| Formula | Symmetry | Case | Theory | Remark | Result | measured |
|---|---|---|---|---|---|---|
| Hf2Te3S3 | - | I substituting for S (next to 2 Hf and 1 Te) in a sheet, 1 in 12 | r²SCAN | - | N(E) within ~0.4 eV of E_F 0.168 states/eV per atom | - |
| SnTiSe4 | P-3m1 | bismuth incorporated on the selenium sublattice (Bi_{Se}) (next to 3 Sn), 25% Bi substitution | LDA | - | N(E) within ~0.4 eV of E_F 0.463 states/eV per atom | - |
| ThCr2Si2-type Co2BaAs2 | I4/mmm | zinc incorporated on the cobalt sublattice (Zn_{Co}), 25% Zn substitution | GGA-PBE | - | N(E) within ~0.4 eV of E_F 0.780 states/eV per atom; spin polarization P close to the Fermi level -4.59 %; total magnetization of the cell 1.911 μB; highest spin magnetic moment among all atomic sites 0.666 μB | - |
| MnB2 (manganese diboride) | P6/mmm | - | LDA | not the ground state | N(E) within ~0.4 eV of E_F 0.404 states/eV per atom; spin polarization P close to the Fermi level -1.43 %; highest spin magnetic moment among all atomic sites 1.684 μB | ordered moment 2.6 μB (powder, for Mn, neutron diffraction) |
| B6AlInP4As4 | P1 | - | GGA-PBE | doubtful: the average over energy may be far from the value at the Fermi level itself, and can even change the other way | N(E) within ~0.4 eV of E_F 0.096 states/eV per atom | - |
| Mo2WNbS8 | Pmm2 | neutral sulfur vacancy (V_{S}) (site 1 of 4), 24-atom simulation cell | GGA-PBEsol | - | N(E) within ~0.4 eV of E_F 0.321 states/eV per atom | - |
| Be2CaGe2 | P4/nmm | neutral beryllium vacancy (V_{Be}) (4-fold site), 30-atom simulation cell | LDA | - | N(E) within ~0.4 eV of E_F 0.211 states/eV per atom | - |
| zinc-blende SnGe | - | phosphorus incorporated on the germanium sublattice (P_{Ge}), 25% P substitution | PBE+D3 | doubtful | N(E) within ~0.4 eV of E_F 0.280 states/eV per atom | - |
| GaW3N | Pm-3m | - | GGA-PBEsol | - | N(E) within ~0.4 eV of E_F 0.449 states/eV per atom | - |
| Ni2SeS | P3m1 | tellurium incorporated on the sulfur sublattice (Te_{S}), 1-in-9 replacement | r²SCAN | - | N(E) within ~0.4 eV of E_F 0.661 states/eV per atom | - |
| C15 Al2Sc | - | magnesium incorporated on the scandium sublattice (Mg_{Sc}), 1-in-8 replacement | GGA-PBEsol | - | N(E) within ~0.4 eV of E_F 0.506 states/eV per atom | - |
| YIn3N4 | Pmmm | Pb substituting for In (site 1 of 2), 8.33% Pb | GGA-PBEsol | - | N(E) within ~0.4 eV of E_F 0.080 states/eV per atom | - |